PET-OMat-S (machine-learned potential) gives wurtzite AlN (P63mc) a C44 of 110.5 GPa, a VRH Poisson's ratio of 0.233, a hardness (Vickers, empirical estimate) of 18.59 GPa, an isotropic aggregate V_P of 10.51 km s⁻¹, a transverse sound velocity v_t of the polycrystalline aggregate of 6.202 km s⁻¹ and an elastic Debye temperature θ_D of 930.3 K. As measured, AlN (P63mc) has a C44 of 118 GPa, a Poisson's ratio of 0.24 (ceramic, substrate material), a Knoop hardness of 1230 kgf/mm², or 12.06 GPa (hexagonal, load 1 kgf), a longitudinal speed of sound of 10.79 km/s (ceramic, average over several tests, plate impact tests), a transverse speed of sound of 6280 m/s (ceramic) and a Debye temperature of 1150 K (298 K).
PET-OMAD-S (machine-learned potential) gives cubic SnHgAgMg (F4̄3m) a C11 of 48.22 GPa, a C12 of 69.92 GPa and a C44 of 2.78 GPa.
DFT (PBEsol) predicts that an isolated sheet of VMoS₄ (uniaxial strain ε_yy = -0.8%, y in-plane and ⊥ shortest lattice vector) has a work function of 5.95 eV.
HSE06@PBE gives trigonal Al₃As₂Sb (P3m1) a theoretical minimum direct energy gap of 1.386 eV.
PET-OMat-S (machine-learned potential) predicts that rhombohedral Te₃MoO₁₂ (R3̄) (biaxial ε_∥ = +1%, (0001) plane) has a volume per atom of 12.9 A^3/atom.
DFT-LDA predicts that orthorhombic GeTeSe₄ (Cmmm) (under 3 GPa) (remark: doubtful: the cell's symmetry or starting geometry may have kept it from a lower structure) has a density of states N(E) averaged over approximately E_F ± 0.2 eV of 0.585 states/eV per atom.
DFT (PBE) gives trigonal ZnMg₂O₃ (P3̄m1) a volume per atom of 9.8 A^3/atom.
r2SCAN+rVV10 gives trigonal MnCdS₂ (P3m1) (in the CdMnSe₂ lattice) a largest atomic spin magnetic moment of 4.507 μ_B.
BLYP gives YScGaN3 (Imm2) a directionally averaged hole effective mass (harmonic mean) of 0.599 mₑ.
HSE06@PBE gives K2ClBr (R-3m) (-1.5% uniaxial strain along [11-20]) a theoretical band gap of 5.59 eV.
DFT (PBEsol) predicts that high quartz (SiO₂) (strained +2.4% in shear between [0001] and [112̄0]) has an E_strain of 0.264 meV per atom and a shear stress τ of 0.436 GPa.
DFT (PBE) gives trigonal ReWS₃Te (P3m1) (remark: doubtful: it includes the strain energy of another functional's geometry) a formation energy from the elements of -0.32 eV/atom.
PET-OMat-S (machine-learned potential) gives Rh2O3 (R-3c) (remark: without LO-TO splitting) a highest phonon wavenumber at q = 0 (without LO–TO splitting) of 595 cm-1.
DFT (PBE) predicts that orthorhombic Al₄AgNiMn₂ (Pmmm) has a volume per atom of 13.7 A^3/atom.
hybrid DFT (HSE06) predicts that cubic LaCs₃Br₆ (Fm3̄m) has a theoretical band gap of 5.10 eV.
DFT (PBE) predicts that In2SeS (Pmn21) has a formation energy from the elements of -0.49 eV/atom.
PBE+D3(BJ) predicts that trigonal CuP₂BiSe₆ (P3̄1c) ([112̄0] axis strained uniaxially by +0.75%) has a theoretical band gap of 0.54 eV. Measurements on unstrained CuP2BiSe6 (P-31c) find a band gap of 1.2 eV (powder, 295 K, diffuse reflectance).
DFT (PBE) predicts that monoclinic SnZr₂HfS₈ (C2/m) has a smallest first-neighbour distance of tin of 2.605 Å and a longest center-to-vertex distance in the Sn coordination polyhedron of 2.609 Å.
DFT (PBE) gives Co2AgPd (P-6m2) (+1.6% uniaxial strain along [1-100], other dimensions held) a net magnetization of 0.98 Bohr magnetons per atom.
PBE+D3(BJ) predicts that tetragonal Be₂Li₂CTe (P4mm) has a theoretical band gap of 0.00 eV.
rVV10 predicts that monoclinic NiCdCl₄ (C2/m) (remark: without LO-TO splitting) has a highest phonon wavenumber at q = 0 (without LO–TO splitting) of 242 cm-1.
PET-MAD-S 1.6+D3(BJ) (machine-learned potential) predicts that AlBNP (P-6m2) (+3% shear strain between [1-100] and [11-20]) has a frequency of the lowest Γ-point optical mode (negative values denote imaginary frequencies) of 47.33 cm-1.
r2SCAN+rVV10 predicts that tetragonal NbScPb₂O₆ (P4/mmm) (remark: doubtful) has an electron effective mass of 0.45 mₑ.
revPBE predicts that B2 RhMn (biaxial ε_∥ = -2%, (001) plane) has a density of states N(E) averaged over approximately E_F ± 0.2 eV of 0.826 states/eV per atom, a DOS spin polarization near E_F of 79.91 %, a largest atomic spin magnetic moment of 3.433 μ_B, an E_strain of 8.538 meV per atom and an average in-plane normal stress (+ tensile, − compressive) of -4.622 GPa. Measurements on unstrained RhMn (tetragonal CuAu (L1_0) type, P4/mmm) find an ordered moment of 2.3 μB (for Mn, 77 K, neutron diffraction).